Computed values

ordered MnS0.5Se0.5 [P21/m, no. 11]
functional: GGA-PBE
volume: 18 Å³ per atom

tetragonal rutile vanadium dioxide
functional: DFT-LDA
volume: 9 Å³ per atom
measured: volume = 9.77 Å³/atom (diffraction)

ordered W0.5Mo0.5Al5 [P312, no. 149], +2% uniaxial strain along [11-20]
functional: GGA-PBEsol
volume: 15 Å³ per atom

InGa2Sb2As [P3m1, no. 156], at 6 GPa
functional: DFT-LDA
volume: 25 Å³ per atom

VMoCo2Si2 [P-4m2], at 4.5 GPa
functional: SevenNet-l3i5 (machine-learned potential)
volume: 14 Å³ per atom

B2 NbRu [Pm-3m, no. 221]
functional: RPBE
volume: 16 Å³ per atom
measured: volume = 16.14 Å³/atom (diffraction)

TiMoGeSi3 [C2, no. 5], -1.5% biaxial strain in the (001) plane
functional: GGA-PBEsol
volume: 14 Å³ per atom

ordered Sn1.5Ge1.5N4 [Pm, no. 6]
functional: GGA-PBEsol
volume: 14 Å³ per atom

zirconium molybdenum nitride ZrMoN2 [P3m1, no. 156]
functional: PET-OMAD-S (machine-learned potential)
volume: 11 Å³ per atom

ordered In0.5Ga0.5P0.75As0.25 [R3m, no. 160]
functional: GFN1-xTB (tight binding)
volume: 24 Å³ per atom

tantalum molybdenum oxide TaMoO4 [P21/c, no. 14]
functional: MACE-MPA-0 (machine-learned potential)
volume: 11 Å³ per atom

cubic calcium hafnate
functional: r²SCAN
volume: 13 Å³ per atom

Fe2O3 [R-3c], -3% biaxial strain in the (0001) plane
functional: MACE-MPA-0 (machine-learned potential)
volume: 11 Å³ per atom
measured: unstrained Fe2O3 (C2/c): volume = 10.07 Å³/atom (293 K, diffraction)

rock-salt zirconium nitride [Fm-3m, no. 225]
functional: AM05
volume: 12 Å³ per atom
measured: volume = 11.99 Å³/atom (diffraction)

W2CSi [R-3m, no. 166]
functional: PET-OMAD-S (machine-learned potential)
volume: 12 Å³ per atom

hafnium zirconium ruthenium nitride Hf2ZrRuN4 [Pmmm, no. 47], +0.8% biaxial strain in the (001) plane
functional: PET-MAD-S 1.6 (machine-learned potential)
volume: 11 Å³ per atom